Computed values

When AlBAs2 (R3m) (on the lattice of AlBP2) is calculated with DFT-LDA, the bulk modulus B is 155 GPa.

When the Co-Cu compound CoCu (P2/m) is calculated with vdW-DF-C09 (remark: doubtful: it includes the strain energy of another functional's geometry), the formation energy per atom is 0.14 eV/atom.

We ran rigid-ion Morse (force field) on bunsenite (NiO) (+0.8% isotropic strain within the (110) plane) (remark: not the ground state) and found that its energy relative to the unstrained structure is 1.396 meV atom⁻¹ and its mean biaxial stress (tension positive) is 3.007 GPa.

We ran DFT-LDA on LaI3 (P63/m) and found that its volume is 37.2 Å^3/atom.

We ran GGA-PBEsol on NaMg₄LaP₄ (sodium magnesium lanthanum phosphide) (P2/m) and found that its mean distance d_avg of the 7 nearest atoms from the P site is 2.782 Å.

When YSc₂N₃ (yttrium scandium nitride) (C2/m) (+0.5% isotropic strain within the (001) plane) is calculated with GGA-PBE, the lowest ω_opt(Γ) (< 0 if imaginary) is 139.2 1/cm.

When the Al-In compound AlIn₃ (Pm3̄m) is calculated with r²SCAN, the lowest ω_opt(Γ) (< 0 if imaginary) is 43.71 1/cm.

We ran PBEsol+SOC on La2Ge (P63/mmc) and found that its electronic density of states near the Fermi level (within about 0.2 eV) is 1.488 states/eV per atom.

Measurements on NaInO2 (R-3m) find a band gap of 3.9 eV (rhombohedral delafossite, powder, diffuse reflectance spectroscopy). When NaInO₂ (sodium indium oxide) (R3̄m) is calculated with GW (G0W0 from PBE), the calculated Eg (direct) is 3.334 eV.

When the Co-Cu-Al compound CoCuAl₂ (P2/m) is calculated with MACE-MPA-0 (machine-learned potential), the formation energy per atom is -0.19 eV/atom.

When CdI2-type TiTe₂ is calculated with DFT-LDA, the electronic density of states near the Fermi level (within about 0.2 eV) is 0.469 states/eV per atom and the mean Fermi velocity ⟨vF⟩ is 4.695 10⁵ m/s.

When LuS (lutetium sulfide) (Fm3̄m) (lattice parameters set to YS values) is calculated with SevenNet-l3i5 (machine-learned potential), the polycrystalline shear modulus in the Voigt-Reuss-Hill approximation is 24.95 GPa, the Young's modulus (Voigt–Reuss–Hill average) is 66.70 GPa, the single-crystal elastic constant C11 is 129.0 GPa, the single-crystal elastic constant C12 is 37.74 GPa, the single-crystal elastic constant C44 is 16.25 GPa and the Voigt-Reuss-Hill Poisson ratio ν_VRH is 0.337.

When Al₂SeS (R3m) is calculated with PET-OMat-S+D3(BJ) (machine-learned potential), the lowest ω_opt(Γ) (< 0 if imaginary) is 64.79 1/cm.

We ran PBE+D3(BJ) on VSn₂S₆ (vanadium tin sulfide) (P3̄m1) (ε_[112̄0] = -2%, uniaxial) and found that its electronic density of states near the Fermi level (within about 0.2 eV) is 0.252 states/eV per atom, its spin polarisation of the electronic states near the Fermi level is 87.53 %, its largest local magnetic moment (spin contribution) is 1.146 Bohr magnetons, its energy relative to the unstrained structure is 3.001 meV atom⁻¹ and its uniaxial stress (tension positive) is -2.436 GPa.

Measurements on unstrained Nb3Al (Pm-3n) find a band gap of 0 eV (a metal, no gap). We ran r²SCAN on A15 Nb₃Al (-1% isotropic strain within the (110) plane) and found that its calculated band gap Eg is 0.00 eV.

When Ga₃AlN₄ (gallium aluminum nitride) (C2/m) (lattice parameters set to Sc₃AlN₄ values) is calculated with GGA-PBEsol (remark: doubtful: the gap is so narrow that the bands may be inverted), the mh* (harmonic average over directions) is 0.801 m_e.

We ran GGA-PBE on β-Zn₂P₂O₇ (C2/m) and found that its mean distance d_avg of the 4 nearest atoms from the P site is 1.560 Å.

We ran GGA-PBEsol on Zn₂SSe (Pmn2₁) (+1.6% isotropic strain within the (010) plane) and found that its volume is 21.1 Å^3/atom.

When BaMnSb₂ (barium manganese antimonide) (I4/mmm) is calculated with r²SCAN+rVV10 (remark: not the ground state), the net spin moment is 1.18 Bohr magnetons per atom.

When GeTiO₄ (P3̄m1) is calculated with DFT-LDA, the calculated band gap Eg is 3.02 eV.

When Si3N4 (P63/m) is measured, the formation enthalpy is -828 kJ/mol, or -1.226 eV/atom (powder, 298.15 K, fluorine combustion calorimetry). When beta-Si3N4 (P63/m) is calculated with r²SCAN, the formation energy per atom is -1.28 eV/atom.

We ran GGA-PBE on fluorite ZrO₂ and found that its ΔE (vs. Pca21 phase) is 47.18 meV atom⁻¹.

We ran vdW-DF on a two-dimensional crystal of GeBiSbS₄ (remark: doubtful) and found that its vacuum work function is 6.32 eV.

When RuTiCN (P6₃mc) is calculated with r²SCAN, the electronic density of states near the Fermi level (within about 0.2 eV) is 0.415 states/eV per atom.